Simulation summary

Within PET-OMat-S (machine-learned potential), cubic Co4P6N12S in I-43m, No. 217 (remark: not the ground state) is found to have a bulk modulus of 131 GPa.

Within rVV10, monoclinic C6H4Br2S in P2_1/c, No. 14 is found to have a volume of 14 Å³/atom. In experiments on it, the volume is 14.62 Å³/atom (173 K, diffraction).

Within HSE06, hexagonal SnFe3 in P6_3/mmc, No. 194 (biaxial ε∥ = +0.5%, (10-10) plane) (remark: doubtful: the cells may differ in a second way, such as a distortion that only some of them made, so their differences needn't come from the stated change) is found to have a density of states within about 0.2 eV of the Fermi level of 0.309 states/eV per atom, a spin polarisation near the Fermi level of -21.25 %, a largest spin moment on one atom of 3.068 μB, an energy relative to the unstrained cell of -0.410 meV/atom and a mean in-plane stress, positive in tension of 0.258 GPa. Experimentally, unstrained SnFe3 (D0_19, P63/mmc) has an ordered moment of 2.27 μB (for Fe, 77 K).

Within SevenNet-0 (machine-learned potential), orthorhombic Co3PtSi8 in Cmmm, No. 65 is found to have a shear modulus (Hill average) of 9.97 GPa, a Young's modulus (Hill average) of 29.26 GPa, a Poisson's ratio (Hill average) of 0.467, a longitudinal speed of sound in a polycrystal of 5.197 km/s, a transverse speed of sound in a polycrystal of 1.286 km/s and an elastic Debye temperature of 182.8 K.

tetragonal Pd7Ta in I4/mmm, No. 139 (biaxial ε∥ = +3%, (110) plane) was studied in TM, where its density of states within about 0.2 eV of the Fermi level equals 0.484 states/eV per atom.

rhombohedral CoBaC2O6 in R-3m, No. 166 (FM state) was studied in PBEsol, where its volume equals 12 Å³/atom.

C20H16Cl4Cu4As4 in P-1 was studied in HLE17 (remark: doubtful), where its electron effective mass equals 6.24 m_e.

rhombohedral Mg5Pb2S4Se3 in R3m, No. 160 (lattice fixed to that of Hg2Mg5S4Se3) was studied in PBEsol, where its hole mass (harmonic mean over directions) equals 1.390 m_e.

Within PBEsol, monoclinic Al3Cu6Eu2Ba in C2/m, No. 12 is found to have a computed band gap of 0.0 eV.

WPdTe3Se in P3m1 was studied in r²SCAN (remark: doubtful: it relaxed to a cell whose proportions differ from the given one's by over 8%), where its density of states within about 0.2 eV of the Fermi level equals 0.321 states/eV per atom.

Within HSE06, monoclinic ZnLiKO2 in C2/m, No. 12 is found to have a computed band gap of 3.9 eV.

monoclinic SnAg2SbBi2 in Cm, No. 8 was studied in PBEsol, where its bulk modulus equals 67 GPa.

Within PBEsol, orthorhombic VNbZrN3 in Imm2, No. 44 (biaxial ε∥ = -1.6%, (001) plane) is found to have a lattice constant a of 3.014 Å, a lattice constant b of 4.306 Å, a lattice constant c of 9.412 Å, a density of 7.534 g/cm³, a mean distance to the nearest neighbour of 2.110 Å and a shortest distance from N to its first shell of neighbours of 2.041 Å.

rhombohedral BiOsCa2O6 in R-3, No. 148 (biaxial ε∥ = -3%, (0001) plane) was studied in PBEsol (remark: doubtful: two programs disagree under PBEsol), where its volume equals 13 Å³/atom.

rhombohedral VAuSe2 in R-3m, No. 166 (under an applied pressure of 15 GPa) was studied in PBEsol, where its density of states within about 0.2 eV of the Fermi level equals 0.394 states/eV per atom and its mean Fermi velocity equals 3.866 10⁵ m/s.

triclinic AlGaHgSe3Te in P1, No. 1 was studied in DD-r²SCANH, where its computed smallest direct gap equals 2.134 eV.